DFT results

* Ti2CS2 (I4/mmm), on the lattice of Hf2CS2: r²SCAN theoretical band-gap energy 0.00 eV
* Cs₂K₄Ni₂O₅ (P4₂/mnm): PBE+U lattice parameter a 6.900 Å, lattice parameter c 11.74 Å
* WNbTe₄ (P6̄m2), at p = 4 GPa: rev-vdW-DF2 near-Fermi-level density of states (DOS, window half-width ≈ 0.2 eV) 0.588 states/eV per atom
* RbBF4 (Cmcm): PBE (remark: doubtful: it includes the strain energy of another functional's geometry) heat of formation -2.98 eV/atom; vs measured: RbBF4 (Pnma): formation enthalpy -1880 kJ/mol (298.15 K, National Bureau of Standards critical evaluation of thermochemical measurements)
* MoFeNi (P3m1): PBEsol (remark: doubtful) spin polarization near the Fermi level -30.19 %
* Ba₃ZrTi₂O₉ (Cmm2), +0.8% isotropic strain within the (100) plane: r²SCAN longest center-to-vertex distance in the Zr coordination polyhedron 2.122 Å, strain perpendicular to the (100) plane -0.435 %
* LiAgB2Ge2 (P-3m1): PET-OMat-S (machine-learned potential) lowest Γ-point phonon frequency excluding acoustic modes (imaginary reported as negative) -50.52 cm-1
* HfPtSi (Pnma), +1.5% isotropic strain within the (001) plane: PBEsol strain energy per atom 7.910 meV/atom, mean in-plane stress (negative in compression) 5.218 GPa
* Pb₂Mn₂PAs (Pmm2): PBE mean atomic volume 21.1 Å³ per atom
* Ca₂SbTaO₆ (I4/m): PBE lattice parameter a 5.780 Å, lattice parameter c 8.361 Å, density ρ 5.692 g/cm3, average distance from each atom to its closest neighbor 2.117 Å, minimum first-shell coordination distance d_min of Ta 1.980 Å, longest center-to-vertex distance in the Ta coordination polyhedron 2.007 Å
* Hf2Nb2CrN5 (R3m): PBEsol near-Fermi-level density of states (DOS, window half-width ≈ 0.2 eV) 0.330 states/eV per atom, largest on-site spin moment 2.096 Bohr magnetons
* KAg₂PS₄ (I4̄2m), at p = 2 GPa: PET-MAD-S 1.6 (machine-learned potential) mean atomic volume 21.5 Å³ per atom; vs measured: KAg2PS4 (I-42m) at ambient pressure: volume 22.56 Å³/atom (diffraction)
* CdZnSSe (P3m1), at p = 1 GPa: PET-OMAD-S (machine-learned potential) lowest Γ-point phonon frequency excluding acoustic modes (imaginary reported as negative) 32.89 cm-1
* Mg2HfTiO6 (Fm-3m): PBE lowest Γ-point phonon frequency excluding acoustic modes (imaginary reported as negative) -305.5 cm-1
* Sb (P4/mmm): PBEsol density ρ 7.049 g/cm3, average distance from each atom to its closest neighbor 3.047 Å, lattice parameter a 3.068 Å, lattice parameter c 3.047 Å, average of the 6 shortest interatomic distances from the Sb site 3.061 Å; vs measured: Sb (alpha (grey), rhombohedral, R-3m): density 6.68 g/cm³ (298 K)
* CdSn₃S₄ (R3̄m), ε_[0001] = +1.5%, uniaxial: PET-MAD-S 1.6 (machine-learned potential) mean atomic volume 23.6 Å³ per atom